First-principles data

hexagonal La2O2S | r2SCAN+D4 | lattice parameter a: 4.048 angstrom | cell parameter along the c axis: 6.942 angstrom [experimental value: a = 4.051, c = 6.943 Å (A-type rare earth oxide)]
Heusler Ru2HfSn in Fm-3m | optB88-vdW | lattice parameter a: 6.438 angstrom
CdI2-type VCl2 in P-3m1 | r2SCAN+D4 | lattice parameter a: 3.555 angstrom | cell parameter along the c axis: 5.899 angstrom [experimental value: a = 3.6, c = 5.84 Å (CdI2 type, 298 K)]
Li2SiO3 in Cmc2_1, #36 | MS2 | lattice parameter a: 9.338 angstrom | unit-cell edge length b: 5.356 angstrom | cell parameter along the c axis: 4.660 angstrom [experimental value: a = 9.36, b = 5.395, c = 4.675 Å (diffraction, on the paper's own axes)]
MgCaSi in Pnma, #62 | PBE+D3 | lattice parameter a: 7.353 angstrom | unit-cell edge length b: 4.375 angstrom | cell parameter along the c axis: 8.173 angstrom [experimental value: a = 7.476, b = 4.426, c = 8.301 Å (powder XRD, on the paper's own axes)]
corundum-type Rh2O3 | MS2 | lattice parameter a: 5.130 angstrom | cell parameter along the c axis: 13.909 angstrom [experimental value: a = 5.11, c = 13.83 Å (D5_1 type (corundum))]
HgPt in P4/mmm, #123 | PBEsol | lattice parameter a: 2.976 angstrom | cell parameter along the c axis: 3.874 angstrom [experimental value: a = 2.971, c = 3.825 Å (diffraction)]
δ-Y2S3 in P21/m | rev-vdW-DF2 | lattice parameter a: 10.157 angstrom | unit-cell edge length b: 4.003 angstrom | cell parameter along the c axis: 17.552 angstrom | interaxial angle β: 98.63 °
CoF2 in P42/mnm | HSE06 | lattice parameter a: 4.714 angstrom | cell parameter along the c axis: 3.187 angstrom [experimental value: a = 4.669, c = 3.196 Å (rutile)]
fluorite-type LuH2 in Fm-3m | rVV10 | lattice parameter a: 5.040 angstrom [experimental value: a = 5.033 Å (fluorite type)]
Ca2ZnSi2O7 in P-421m | RPBE | lattice parameter a: 7.989 angstrom | cell parameter along the c axis: 5.134 angstrom [experimental value: a = 7.829, c = 5.014 Å (hardystonite)]
L21 GaFeCo2 | PBE+D3 | lattice parameter a: 5.664 angstrom [experimental value: a = 5.737 Å]